Computed values

## AgF (space group Pm-3m)
PBE0 results
calculated least direct gap: 3.05 eV
calculated band gap with spin-orbit coupling: 1.95 eV
density: 7.72 g/cm³
energy above competing phases: 46 meV/atom
measured: AgF (Fm-3m): smallest direct gap 4.63 eV (single crystal, direct transition at zone centre); AgF (rock salt (B1), Fm-3m): density 7.076 g/cm³; AgF (rocksalt, Fm-3m): band gap 2.8 eV (indirect)

## alpha-strontium metatantalate
HSE06 hybrid DFT results
calculated least direct gap: 4.82 eV
density: 7.63 g/cm³
energy above competing phases: -28 meV/atom
measured: band gap 4.4 eV (orthorhombic)

## rhombohedral La2ZnNiO6 (space group R-3)
HSE06 hybrid DFT results
calculated least direct gap: 2.66 eV

## rhombohedral Li7NbO6 (space group R3)
HSE06 hybrid DFT results
calculated least direct gap: 5.61 eV
calculated band gap with spin-orbit coupling: 5.36 eV

## BaZnGaF7 (space group P21/c)
r²SCAN0 results
calculated least direct gap: 8.80 eV
density: 5.21 g/cm³
energy above competing phases: -4 meV/atom

## triclinic Sb4Cl13F7 (space group P1)
HSE06 hybrid DFT results
calculated least direct gap: 3.26 eV

## tetragonal AgZn2AlS4 (space group I-42m)
HSE06 hybrid DFT results
calculated least direct gap: 3.04 eV
density: 3.96 g/cm³
energy above competing phases: 11 meV/atom

## orthorhombic Gd3GaO6 (space group Cmc2_1)
HSE06 hybrid DFT results
calculated least direct gap: 5.43 eV
calculated band gap with spin-orbit coupling: 5.26 eV

## AlSe (space group P63/mmc)
HSE06+D3 results
calculated least direct gap: 3.05 eV
density: 3.68 g/cm³
energy above competing phases: 40 meV/atom

## pseudobrookite-type aluminum titanate
HSE06+D3 results
calculated least direct gap: 5.13 eV
density: 3.81 g/cm³
energy above competing phases: 36 meV/atom
measured: density 3.68 g/cm³ (theoretical full density)

## tetragonal Ag2InGaTe4 (space group I-4)
HSE06 hybrid DFT results
calculated least direct gap: 1.10 eV
calculated band gap with spin-orbit coupling: 0.86 eV
density: 5.81 g/cm³
energy above competing phases: 2 meV/atom
measured: AgGa0.5In0.5Te2 (alloy, I-42d): band gap 1.14 eV (film, optical absorption)

## monoclinic InAl2P3 (space group Cc)
HSE06 hybrid DFT results
calculated least direct gap: 2.51 eV
density: 3.29 g/cm³
energy above competing phases: 5 meV/atom

## monoclinic tetrafluorobenzene (space group P2_1/c)
HSE06 hybrid DFT results
calculated least direct gap: 5.34 eV

## rhombohedral YBiO3 (space group R3c)
HSE06 hybrid DFT results
calculated least direct gap: 4.52 eV
calculated band gap with spin-orbit coupling: 3.85 eV
measured: YBiO3 (defective fluorite-type cubic, Fm-3m): smallest direct gap 3.6 eV (film, spectroscopic ellipsometry and optical transmission)

## Ta2O2(Se2O5)(SeO3)2 (space group Pc)
HSE06 hybrid DFT results
calculated least direct gap: 4.12 eV

## rhombohedral HgCdSeS (space group R3m)
HSE06 hybrid DFT results
calculated least direct gap: 0.66 eV

## olivine-type calcium orthogermanate
r2SCAN meta-GGA results
calculated least direct gap: 4.40 eV

## Rb2AgTaS4 (space group Fddd)
HSE06 hybrid DFT results
calculated least direct gap: 3.50 eV

## orthorhombic MgZn2Se3 (space group Imm2)
r²SCAN+rVV10 results
calculated least direct gap: 2.29 eV

## Rh2O3 (space group R-3c)
HSE06 hybrid DFT results
calculated least direct gap: 2.73 eV
calculated band gap with spin-orbit coupling: 2.55 eV
density: 8.10 g/cm³
energy above competing phases: -153 meV/atom
measured: band gap 1.4 eV (I), density 8.2 g/cm³ (rhombohedral); Rh2O3 (III, Pbca): band gap 1.2 eV

## rhombohedral magnesium zirconate (space group R3c)
r²SCANh results
calculated least direct gap: 6.26 eV
density: 4.76 g/cm³
energy above competing phases: 50 meV/atom

## TbAg3Te3 (space group R-3)
HSE06 hybrid DFT results
remark: 4f levels left out
calculated least direct gap: 1.74 eV

## orthorhombic distrontium cerate (space group Pbam)
HSE06 hybrid DFT results
calculated least direct gap: 4.38 eV
density: 5.55 g/cm³
energy above competing phases: -36 meV/atom

## orthorhombic Ca2TmTaO6 (space group Imm2)
HSE06 hybrid DFT results
remark: 4f levels left out
calculated least direct gap: 5.04 eV